First-principles data

With DFT-PBEsol, we obtain for 8H-zinc sulphide [P6₃mc, hexagonal] (-3% isotropic strain within the (0001) plane) a volume per atom of 18.5 Å^3/atom. As measured, unstrained ZnS (8-layer polytype, P63mc) has a volume of 19.71 Å³/atom (diffraction). With PBE+D3(BJ), we obtain for rock-salt strontium sulfide a volume per atom of 27.0 Å^3/atom. As measured, it has a volume of 27.27 Å³/atom (diffraction).